DFT results

compound & space group & case & method & remark & result & expt. \\
\hline
WMoS4 & P-6m2 & -1.5% biaxial strain in the (0001) plane & GGA-PBEsol & - & computed electronic band gap 0.79 eV & unstrained WMoS4 (alloy, P63/mmc): band gap = 1.4 eV (photoluminescence at ambient conditions) \\
cerium lanthanum tantalum selenide (CeLaTa$_2$Se$_2$) & P4mm & - & GGA-PBE & - & ΔE$_f$ -0.60 eV atom⁻¹ & - \\
PtNiCu$_3$ intermetallic & R3m & +3% biaxial strain in the (0001) plane & GGA-PBEsol & - & magnetic moment per atom 0.08 Bohr magnetons per atom & - \\
As2 Ga1 In4 Sb3 & I-4m2 & - & GGA-PBE & - & ΔE$_f$ -0.15 eV atom⁻¹ & - \\
Mo3 S6 Se2 W1 & P-6m2 & +0.75% uniaxial strain along [11-20] & GFN1-xTB (tight binding) & - & harmonic mean of the directional hole effective masses 1.170 m0; E$_{strain}$ 0.464 meV per atom; σ$_{uniaxial}$ (tensile > 0) 1.079 GPa & - \\
Se1 Te1 Zn2 & P-4m2 & +2% uniaxial strain along [110] & PET-MAD-S 1.6+D3(BJ) (machine-learned potential) & - & minimum optical phonon frequency ω$_{min}$ at the Γ point (imaginary modes negative) 66.56 cm⁻¹ & - \\
Mo2C & Pbcn & +2% biaxial strain in the (001) plane & GGA-PBE & - & longest Mo bond length in the first coordination shell 2.150 Å; strain perpendicular to the (001) plane -1.566 % & - \\
Ge2 Hf1 Si1 & P-4m2 & - & GGA-PBEsol & - & minimum optical phonon frequency ω$_{min}$ at the Γ point (imaginary modes negative) -36.97 cm⁻¹ & - \\
vanadium tin selenide (VSnSe$_4$) & P2/m & - & r2SCAN+rVV10 & - & magnetic moment per atom 0.18 Bohr magnetons per atom & - \\
cesium lead tin iodide (CsPbSnI$_5$) & Fmmm & - & GGA-PBE & - & a 12.94 Å; unit-cell edge length b 12.95 Å; c-axis lattice parameter 17.01 Å; density ρ 5.095 g cm⁻³; mean NN distance 3.225 Å; d$_{min}$(Cs–first shell) 4.044 Å & - \\
CoAl & C2/m & spins ferromagnetic & LDA (VWN) & - & mean density of states in a window of roughly ±0.2 eV centred on E$_F$ 0.836 states/eV per atom; maximum spin magnetic moment on a single atom 0.000 μB & - \\
MgPbO2 & - & sheet & DFT-LDA & doubtful; without LO-TO splitting & top zone-centre optical mode 601 cm⁻¹ & - \\
Mo1 S2 Se2 Sn1 & P3m1 & +1.6% biaxial strain in the (0001) plane & rVV10 & - & mean density of states in a window of roughly ±0.2 eV centred on E$_F$ 0.270 states/eV per atom; E$_{strain}$ 4.645 meV per atom; average of the two in-plane principal stresses (tension taken as positive) 2.165 GPa & - \\
alpha-GeSe & Pnma & - & HSE06 hybrid DFT & - & computed electronic band gap 1.38 eV & band gap = 1.2 eV (optical) \\
CuAg intermetallic & Pm-3m & - & AM05 & without LO-TO splitting & top zone-centre optical mode 201 cm⁻¹ & - \\
wurtzite InSb & - & -1% biaxial strain in the (0001) plane & TPSS & - & mean atomic volume 35.4 Å3/atom & unstrained InSb (F-43m): volume = 33.85 Å³/atom (diffraction) \\
Ru$_{11}$Rh intermetallic & Amm2 & +1.2% biaxial strain in the (010) plane & GGA-PBEsol & - & mean atomic volume 13.6 Å3/atom & - \\
Sb2 Se1 Te2 & - & 2D form, -0.75% uniaxial strain along a shortest lattice vector & PBE0@PBE & doubtful & IP 5.44 eV & - \\
cobalt selenide (CoSe) & P6$_3$/mmc & at 4 GPa & GGA-PBEsol & - & minimum optical phonon frequency ω$_{min}$ at the Γ point (imaginary modes negative) 109.4 cm⁻¹ & - \\
Mo1 S2 Se2 Ti1 & P-6m2 & - & r2SCAN meta-GGA & - & mean density of states in a window of roughly ±0.2 eV centred on E$_F$ 0.307 states/eV per atom & - \\
tin lead fluoride (SnPbF$_8$) & - & 2D form & HSEsol & - & IP 12.10 eV & - \\
As2 In4 P1 Sb1 & P-42m & - & PET-OMat-S (machine-learned potential) & - & elastic tensor component C$_{44}$ 32.52 GPa; isotropic Poisson ratio (VRH) 0.276; empirical-model Hv 3.672 GPa; polycrystalline longitudinal sound velocity 3.892 km/s; polycrystalline shear wave velocity 2.166 km/s; elastic Debye temperature θ$_D$ 229.8 K & - \\
barium iron vanadium oxide (BaFeV$_3$O$_{10}$) & P-1 & - & PBE+U & - & a 6.254 Å; unit-cell edge length b 7.427 Å; c-axis lattice parameter 9.615 Å & - \\
HfWCN & P3m1 & - & GGA-PBEsol & - & a 2.970 Å; c-axis lattice parameter 5.758 Å; density ρ 14.66 g cm⁻³; mean NN distance 2.203 Å & - \\